First-principles data

| Formula | Symmetry | System | Theory | Remark | Result | experiment |
|---|---|---|---|---|---|---|
| SrCa2O3 | Immm, no. 71 | - | PBEsol | - | volume 15.5 Å³/atom | - |
| CaZnPb | P63mc | at 0.5 GPa | LDA | - | lowest optical phonon at the zone centre (negative if imaginary) 71.78 cm⁻¹ | - |
| stannite Ag2CoSnS4 | - | ε_biax = +1.6% in the (100) plane | vdW-DF | - | net moment 0.00 μB/atom | - |
| CdHg2Zn2S5 | R3m, no. 160 | - | MGGAC | - | hole mass (harmonic mean over directions) 0.433 m_e | - |
| LiGaTe2 | P3m1 | - | PBEsol | - | volume 26.3 Å³/atom | - |
| Al2GeO | I-42d | - | rVV10 | - | density of states within about 0.2 eV of the Fermi level 0.074 states/eV per atom | - |
| ZrPt2Se4Te2 | P3m1 | - | r2SCAN+D3(BJ) | - | volume 23.8 Å³/atom | - |
| ScBN2 | R3m, no. 160 | - | optB88-vdW | - | volume 10.0 Å³/atom | - |
| Li2BaCaP2 | P-3m1, no. 164 | - | MS1 | - | hole mass (harmonic mean over directions) 0.297 m_e | - |
| anti-ThCr2Si2-type Gd2BiO2 | - | - | r2SCAN | - | density of states within about 0.2 eV of the Fermi level 0.127 states/eV per atom; spin polarisation near the Fermi level -3.21 %; largest spin moment on one atom 6.914 μB | - |
| TaNi4 | I4/m | - | HISS | - | density of states within about 0.2 eV of the Fermi level 0.551 states/eV per atom | - |
| PdGa2F6 | Fm-3m, no. 225 | - | PBEsol | - | Poisson's ratio (Hill average) 0.373; longitudinal speed of sound in a polycrystal 2.789 km/s; transverse speed of sound in a polycrystal 1.255 km/s; elastic Debye temperature 170.8 K | - |
| MgLa2GeO6 | R-3, no. 148 | P = 20 GPa | r2SCAN | without LO-TO splitting | top optical phonon 839 cm-1 | - |
| NaSrSCl | R3m | - | TASK | doubtful | hole mass (harmonic mean over directions) 2.008 m_e | - |
| PdSi2 | Fm-3m | - | PET-OMAD-S (machine-learned potential) | - | shear modulus (Hill average) 5.50 GPa; Young's modulus (Hill average) 16.29 GPa; elastic constant C11 146.9 GPa; elastic constant C12 128.1 GPa; elastic constant C44 3.78 GPa; Poisson's ratio (Hill average) 0.480 | - |
| ZrTiPbN2 | Cmcm, no. 63 | same cell size and shape as ZrTiPbO2 | optB88-vdW | - | density of states within about 0.2 eV of the Fermi level 0.407 states/eV per atom | - |
| Ni4SnSiO8 | F-43m | - | DD-r2SCANH | - | net moment 0.57 μB/atom | - |
| MgY2Co2 | Immm, no. 71 | P = 1.5 GPa | PET-OMat-S (machine-learned potential) | without LO-TO splitting | top optical phonon 273 cm-1 | - |
| Ba2LaTaO6 | C2/m, no. 12 | ε_biax = -2% in the (001) plane | LDA | - | energy relative to the unstrained cell 7.357 meV/atom; mean in-plane stress, positive in tension -3.691 GPa | - |
| SrAgGaGe2 | I-4m2, no. 119 | - | r2SCAN | - | energy of formation -0.35 eV/atom | - |
| V4GaSnC2 | P-6m2, no. 187 | same cell size and shape as V4GaGeC2 | r2SCAN | without LO-TO splitting | top optical phonon 714 cm-1 | - |
| MgAl8 | I4/mmm, no. 139 | - | WC | doubtful | density of states within about 0.2 eV of the Fermi level 0.372 states/eV per atom | - |
| FeNiF6 | R-3, no. 148 | - | r2SCAN | - | volume 11.5 Å³/atom | - |
| Al5P2As2Sb | R3m, no. 160 | - | vdW-DF3-opt2 | - | mean electron mass 0.33 m_e | - |
| zinc telluride | - | +1% strain applied along the [111] axis | bond-order (force field) | - | volume 27.5 Å³/atom | unstrained ZnTe (F-43m): volume = 28.22 Å³/atom (diffraction) |
| zinc monoselenide | R3m, no. 160 | - | PET-MAD-S 1.6 (machine-learned potential) | - | lowest optical phonon at the zone centre (negative if imaginary) 33.40 cm⁻¹ | - |
| Cu5Pb | R32, no. 155 | - | PBEsol | - | bulk modulus 126 GPa | - |
| RbCaIrH6 | F-43m | - | LDA | - | hole mass (harmonic mean over directions) 6.186 m_e; shear modulus (Hill average) 11.63 GPa; Young's modulus (Hill average) 31.92 GPa; elastic constant C11 70.90 GPa; elastic constant C12 27.28 GPa | - |
| BaAg2Te2 | I4/mmm | - | PBEsol | without LO-TO splitting | top optical phonon 131 cm-1 | - |
| Sc2ZnO4 | R3m, no. 160 | - | rigid-ion Morse (force field) | - | shear modulus (Hill average) 55.18 GPa; Young's modulus (Hill average) 149.2 GPa; elastic constant C11 276.8 GPa; elastic constant C12 205.1 GPa; elastic constant C13 91.10 GPa; elastic constant C33 226.1 GPa | - |
| ScVO4 | P2/c | - | PET-OMAD-S+D3(BJ) (machine-learned potential) | - | shear modulus (Hill average) 72.98 GPa; Young's modulus (Hill average) 192.7 GPa; energy relative to the I41/amd structure 14.64 meV/atom; Poisson's ratio (Hill average) 0.320; longitudinal speed of sound in a polycrystal 7.829 km/s; transverse speed of sound in a polycrystal 4.027 km/s | - |
| diyttrium dioxide sulfide | P-3m1, no. 164 | same cell size and shape as Bi2O2S | HSE06+BSE | - | refractive index at 589 nm with excitons 2.280 | unstrained Y2O2S (P-3m1): refractive index = 2.15 |